r²SCAN run on KCN (potassium cyanide) in R3m, #160 finished: electronic permittivity by r2SCAN = 2.25
r²SCAN run on GaNaTe₂ in I4/mcm, #140 finished: electronic permittivity by r2SCAN = 8.06
r²SCAN run on B₃LuO₆ in Ibam, #72 finished: electronic permittivity by r2SCAN = 3.10
r²SCAN run on Y₂O₃ (yttrium sesquioxide) in P6₃/mmc, #194 finished: electronic permittivity by r2SCAN = 3.76 [measured: Y2O3 (Ia-3): electronic permittivity 3.7 (from n squared)]
r²SCAN run on GeO2 in C2/m finished: electronic permittivity by r2SCAN = 2.99 [measured: GeO2 (P42/mnm): electronic permittivity 4.4 (along c)]
r²SCAN run on CaSO4 in P-3 finished: electronic permittivity by r2SCAN = 2.17 [measured: CaSO4 (anhydrite, Cmcm): electronic permittivity 2.5 (polycrystal, at optical frequencies)]
r²SCAN run on Ca₃N₂ (tricalcium dinitride) in P6₃/mmc, #194 finished: electronic permittivity by r2SCAN = 5.28
r²SCAN run on BiGaO₃ in Cmcm, #63 finished: electronic permittivity by r2SCAN = 5.99
r²SCAN run on ZnAl2Se4 in C2/m finished: electronic permittivity by r2SCAN = 8.49